r²SCAN predicts that a cubic V(100) slab (Im-3m, No. 229) has an E<sub>vac</sub> − E<sub>F</sub> of 3.7 eV. As measured, V (Im-3m) has a work function of 4.3 eV. r²SCAN predicts that a β-AgMgSb(001) slab (P4/nmm, No. 129) has an E<sub>vac</sub> − E<sub>F</sub> of 3.8 eV.